Task: estimate the DFT-LDA result for a (10-10) film of MnPdGe (about 10 Å thick).
Answer: workfunction 4.83 eV

Q: What does GGA-PBE give for Zn₅S₃Te₂ [#5]?
A: The calculated band gap Eg is 1.84 eV.

Task: estimate the GGA-PBE result for O substituting for C in Zr2TaC [P63/mmc] (12.5% O).
Answer: near-Fermi-level density of states (DOS, window half-width ≈ 0.4 eV) 0.831 states/eV per atom

Task: estimate the r2SCAN meta-GGA result for a (100) slab of Nb₂CN [#44] (thickness t = 7.4 Å).
Answer: average nearest-neighbour interatomic distance 2.134 Å, film thickness t from the outermost nuclear positions 5.784 Å and min. internuclear distance 2.008 Å

Task: estimate the PBE+D3(BJ) result for a neutral Pt-site vacancy (site 2 of 3) in Pt₃SSe₅ [#156] (pure-element reservoirs, 36-atom supercell).
Answer: energy of formation 2.66 eV

Task: estimate the r2SCAN meta-GGA result for a (110) slab of Cr₂In [#139] (thickness t = 8.5 Å).
Answer: near-Fermi-level density of states (DOS, window half-width ≈ 0.2 eV) 0.601 states/eV per atom

Task: estimate the WC result for WMoSi₄ [#67].
Answer: near-Fermi-level density of states (DOS, window half-width ≈ 0.4 eV) 0.114 states/eV per atom

Task: estimate the SevenNet-0 (machine-learned potential) result for Ca₂Ti₂O₅S [#38].
Answer: E_f -2.90 eV atom⁻¹

Task: estimate the GGA-PBE result for Nb₆PbSn [#200].
Answer: a-axis length 5.341 Å

Task: estimate the BLYP+D3(BJ) result for P on the Se site in dipotassium selenide (K₂Se) [#139] ((001)-oriented, in-plane biaxial strain of +1.5%, 1 of 8 sites doped).
Answer: net spin magnetisation per cell 1 μB and largest local magnetic moment (spin contribution) 0.741 μB

Task: estimate the MEAM (force field) result for L12 Pt₃Fe (remark: not the ground state).
Answer: volume per atom 14.2 Å3/atom
Measurements on Pt3Fe (Pm-3m) find a volume of 14.42 Å³/atom (diffraction).

Task: estimate the r2SCAN meta-GGA result for fluorite-type magnesium difluoride [#225].
Answer: calculated band gap Eg 7.36 eV
Measurements on MgF2 (P42/mnm) find a band gap of 12.0 eV.

Q: What does DFT-LDA give for a two-dimensional (2D) nanosheet of boron nitride (BN) [#187] (N = 3 layers)?
A: The electron affinity (EA) is 1.82 eV.
Experimentally, BN (cubic, F-43m) has an electron affinity of -0.3 eV.

Q: What does GGA-PBEsol give for C on the P site (site 4 of 6) in InGaP₂ [#6] (site fraction 1/12)?
A: The substitution energy E_sub is 2.79 eV.

Q: What does GGA-PBE give for a (110) slab of Cu₃Zn [#47] (thickness t = 8.4 Å)?
A: The workfunction is 4.77 eV.

Q: What does DFT-LDA give for the (110) surface of CoNiSnSi [P4mm] (4.5 Å film)?
A: The near-Fermi-level density of states (DOS, window half-width ≈ 0.2 eV) is 0.868 states/eV per atom.

Q: What does GGA-PBEsol give for HgZn₄Se₃Te₂ [#160] (remark: doubtful: the k-mesh, or the interpolation on it, may be too coarse)?
A: The volume per atom is 26.0 Å3/atom.

Q: What does GGA-PBE give for PbSiC2 [P3m1]?
A: The calculated maximum gap around the Fermi energy is 0.565 eV and the calculated HOMO-LUMO gap is 0.565 eV.

Task: estimate the GGA-PBEsol result for CaPbSnHfO₆ [#25].
Answer: crystal density 7.763 g/cm^3, average nearest-neighbour interatomic distance 2.117 Å, a-axis length 5.735 Å, b lattice parameter 5.746 Å, unit-cell edge length c 4.157 Å and mean bond length at the Pb site for 8-fold coordination 2.742 Å

Task: estimate the GGA-PBE result for a neutral Mg-on-Zn antisite (site 1 of 2) in Mg3CdZn2O6 [P3m1] (36-atom cell, from the pure elements).
Answer: energy of formation -2.43 eV

Q: What does EAM (force field) give for the (001) surface of NiAl [Pmmn] (10.2 Å film)?
A: The surface energy is 1.70 J/m2.

Q: What does rev-vdW-DF2 give for Hf₃S₂Se₂Te₂ [#12]?
A: The mean interlayer spacing ⟨d⟩ is 6.561 Å.

Q: What does GGA-PBEsol give for a (112̄0) slab of HfZr [#187] (thickness t = 7.9 Å)?
A: The average nearest-neighbour interatomic distance is 2.997 Å, the film thickness t from the outermost nuclear positions is 6.089 Å and the min. internuclear distance is 2.971 Å.

Task: estimate the PBE+D3(BJ) result for InGaAl₂N₄ [#6].
Answer: ΔH_mix relative to GaAlN₂ (Pmn21) and InAlN₂ (Pmn21) 19.93 meV atom⁻¹